crystal, symmetry, case, theory, remark, result, measured
SbNbS4, #187, -, HSE06, -, calculated VBM–CBM gap 0.0 eV, -
Cd2SSe, P3m1, +1.5% biaxial strain in the (11-20) plane, HSE06, -, calculated lowest direct band-gap energy E_dir 1.316 eV, -
HfRu, #221, at the lattice parameters of HfCo, PBEsol, -, incompressibility 314 GPa, -
Pt2Ge, #194, P = 4.5 GPa, PBEsol, -, average volume per atom 15 Å^3/atom, -
Cs2FI, #127, -, SevenNet-0 (machine-learned potential), -, polycrystalline shear modulus in the Voigt-Reuss-Hill approximation 5.96 GPa; E_VRH 15.90 GPa; elastic tensor component C11 33.64 GPa; elastic tensor component C12 16.48 GPa; elastic tensor component C13 5.87 GPa; elastic tensor component C33 24.71 GPa, -
PdNiGeSi, #31, -, PBE, -, maximum first-shell bond length around palladium 2.958 Å, -
CoNi4Si10, #87, sheared by +4.5% between the [001] and [100] axes, PBEsol, -, DOS near EF (about ±0.4 eV) 0.242 states/eV per atom; strain energy per atom 9.017 meV per atom; τ 4.642 GPa, -
PtNi3Al4, P4/mmm, +2.4% biaxial strain in the (001) plane, r²SCAN, doubtful: it includes the strain energy of another functional's geometry, strain energy per atom 7.053 meV per atom, -
MgZnO2, #166, "uniaxial ε_[11-20] = +1%, ε⊥ = 0", PBEsol, -, "lowest ω_opt(Γ) (< 0 if imaginary) 108.0 cm-1; average electronic part of the relative permittivity 4.133; n_avg (long-wavelength limit, mean over directions) 2.033", -
LiAg3O2, #72, +2% (001) biaxial strain, PBE, -, lattice parameter along the a axis 6.186 Å; cell length b 10.21 Å; unit-cell parameter c 5.663 Å; density 6.736 g/cc; mean nearest-neighbour distance 2.116 Å; shortest O–neighbor distance in the first coordination shell 2.074 Å, "LiAg3O2 (Ibam): a = 5.974, b = 9.945, c = 5.694 Å (diffraction, on the paper's own axes); unstrained LiAg3O2 (Ibam): density = 7.04 g/cm³"
Ga12PbSn, #123, P = 6 GPa, PBE, doubtful, DOS near EF (about ±0.4 eV) 0.495 states/eV per atom, -
MoPAs, #8, [100] axis strained uniaxially by +0.8%, r²SCAN, -, lattice parameter along the a axis 8.869 Å; cell length b 3.245 Å; unit-cell parameter c 7.629 Å; density 7.032 g/cc; mean nearest-neighbour distance 2.463 Å; shortest Mo–neighbor distance in the first coordination shell 2.482 Å, -
NaLiC2, #44, +2% (010) biaxial strain, B3LYP, -, calculated VBM–CBM gap 5.3 eV, -
BaSrHfTiO6, F-43m, at 20 GPa, PBEsol, -, lattice parameter along the a axis 7.836 Å; density 7.556 g/cc; mean nearest-neighbour distance 2.088 Å; shortest Hf–neighbor distance in the first coordination shell 2.014 Å; maximum first-shell bond length around hafnium 2.014 Å; change in cell volume -8.757 %, -
Ba4As2O, #139, at the lattice parameters of Ba4Sb2O, PBEsol, -, elastic tensor component C33 45.64 GPa; elastic tensor component C44 14.23 GPa, -
BaSrZrTiO6, Pmmm, -, rVV10+U, -, average electron effective mass 0.69 m0, -
W3VS6Se2, P3m1, -, MACE-MPA-0 (machine-learned potential), doubtful: it includes the strain energy of another functional's geometry, formation enthalpy -0.7 eV per atom, -
AgIn, #123, +1% (110) biaxial strain, r²SCAN, -, calculated VBM–CBM gap 0.0 eV, -
Fe5Co3, #229, -1.5% (111) biaxial strain, CHGNet 0.3.0 (machine-learned potential), -, strain energy per atom 4.383 meV per atom; half-trace of the in-plane stress tensor (compression negative) -4.287 GPa, -
NiCu2, #225, -, vdW-DF2, -, average volume per atom 15 Å^3/atom, -
HfNbTi2Si4, Pmmm, -, PBE, -, formation enthalpy -0.5 eV per atom, -
InCuH2O2, #115, P = 4 GPa, r²SCAN+rVV10, doubtful, DOS near EF (about ±0.2 eV) 0.077 states/eV per atom, -
MgMn6Sn6, #191, -0.5% (0001) biaxial strain, MACE-MPA-0 (machine-learned potential), -, strain energy per atom 0.464 meV per atom; half-trace of the in-plane stress tensor (compression negative) -0.834 GPa, -
Pt2GeSi, #123, P = 8 GPa, LDA (VWN), -, DOS near EF (about ±0.2 eV) 0.474 states/eV per atom; avg. Fermi velocity vF 6.969 10⁵ m/s, -